Calculated properties

With PET-MAD-S 1.6+D3(BJ) (machine-learned potential), we obtain for Ag3PS4 (I-42m) a ΔEf of -0.3 eV atom⁻¹. With PBE, we obtain for HfTiO4 (P-4m2) (remark: doubtful: it includes the strain energy of another functional's geometry) a ΔEf of -3.2 eV atom⁻¹. Experiment gives HfTiO4 (orthorhombic alpha-PbO2 type, disordered, Pbcn) a formation enthalpy of -2034 kJ/mol (powder, 298 K, oxide-melt solution calorimetry with tabulated oxide enthalpies). With SevenNet-l3i5+D3(BJ) (machine-learned potential), we obtain for SrCaPb2O6 (P4/mmm) a ΔEf of -1.6 eV atom⁻¹. With r2SCAN, we obtain for V3TaNb2C6 (P-6) (remark: doubtful: it includes the strain energy of another functional's geometry) a ΔEf of -0.1 eV atom⁻¹. Calculations on K2AuInCl6 (Fm-3m) with LAK (remark: doubtful: it includes the strain energy of another functional's geometry) yield a ΔEf of -1.5 eV atom⁻¹. Calculations on BaBiO3 (Pm-3m) with MACE-MPA-0 (machine-learned potential) yield a ΔEf of -2.0 eV atom⁻¹. Calculations on IrCo2Si6 (P-3m1) with LDA yield a ΔEf of -0.6 eV atom⁻¹. With r2SCAN, we obtain for BePb2S2Se (P3m1) a ΔEf of -0.6 eV atom⁻¹. With LDA, we obtain for a 2D slab of SnSSe (remark: doubtful: it includes the strain energy of another functional's geometry) a ΔEf of -0.4 eV atom⁻¹. With PBE+U, we obtain for BaV2O4 (Pca21) a ΔEf of -2.5 eV atom⁻¹. Calculations on HfZr4N5 (Immm) with PBE (remark: doubtful: it includes the strain energy of another functional's geometry) yield a ΔEf of -1.7 eV atom⁻¹. Calculations on Zn6GaSb (P-6m2) with PET-OMAD-S (machine-learned potential) yield a ΔEf of 0.1 eV atom⁻¹. With SevenNet-0 (machine-learned potential), we obtain for Sc2InAl3Cu3O12 (Cm) a ΔEf of -2.2 eV atom⁻¹. Calculations on rock-salt LiCl (Fm-3m) with LAK yield a ΔEf of -2.1 eV atom⁻¹. As measured, it has a formation enthalpy of -97.7 kcal/mol (single crystal, 298 K). With r²SCAN+rVV10, we obtain for PbSi9 (R3m) (remark: doubtful: it includes the strain energy of another functional's geometry) a ΔEf of 0.2 eV atom⁻¹. Calculations on a 2D slab of In2SeS with r2SCAN yield a ΔEf of -0.7 eV atom⁻¹. With PBEsol, we obtain for Ta2Nb3CN4 (Cm) a ΔEf of -1.2 eV atom⁻¹. Calculations on RuBi2FeO6 (R3) with PBEsol yield a ΔEf of -1.2 eV atom⁻¹. Calculations on c-Zr3N4 (I-43d) with MACE-MPA-0 (machine-learned potential) yield a ΔEf of -1.5 eV atom⁻¹. With optB88-vdW, we obtain for Re3FeSi4 (R3) (remark: doubtful: it includes the strain energy of another functional's geometry) a ΔEf of -0.2 eV atom⁻¹. With rev-vdW-DF2, we obtain for Ge2SiC (P-6m2) a ΔEf of 1.3 eV atom⁻¹. With rSCAN, we obtain for SnGeSi14 (P-4m2) (remark: doubtful: it includes the strain energy of another functional's geometry) a ΔEf of 0.0 eV atom⁻¹. With PET-OMat-S (machine-learned potential), we obtain for Li6NBi (P-6m2) a ΔEf of -0.2 eV atom⁻¹. Calculations on Ba2TiSnO6 (P4mm) with PBEsol (remark: doubtful: it includes the strain energy of another functional's geometry) yield a ΔEf of -2.7 eV atom⁻¹. With PBEsol, we obtain for Al4TeSeS2 (Fmm2) (remark: doubtful: it relaxed to a cell whose proportions differ from the given one's by over 8%) a ΔEf of -0.4 eV atom⁻¹. Calculations on HgI (P63mc) with rSCAN (remark: doubtful: it includes the strain energy of another functional's geometry) yield a ΔEf of -0.1 eV atom⁻¹. In the lab, Hg2I2 (I4/mmm) shows a formation enthalpy of -121.34 kJ/mol (298 K). With r2SCAN, we obtain for cubic Sr2NiWO6 (Fm-3m) a ΔEf of -2.7 eV atom⁻¹. Calculations on Na3AsS3 (R3c) with SevenNet-0 (machine-learned potential) yield a ΔEf of -0.9 eV atom⁻¹. With PBE, we obtain for TaNbCN (P4/mmm) a ΔEf of -0.8 eV atom⁻¹. With SevenNet-0 (machine-learned potential), we obtain for InScO3 (P3m1) a ΔEf of -2.5 eV atom⁻¹. Calculations on BaSr2Zr3O9 (Cmmm) with WC yield a ΔEf of -3.6 eV atom⁻¹. With LDA, we obtain for La2ScRuO6 (Fm-3m) (remark: doubtful: it includes the strain energy of another functional's geometry) a ΔEf of -3.1 eV atom⁻¹.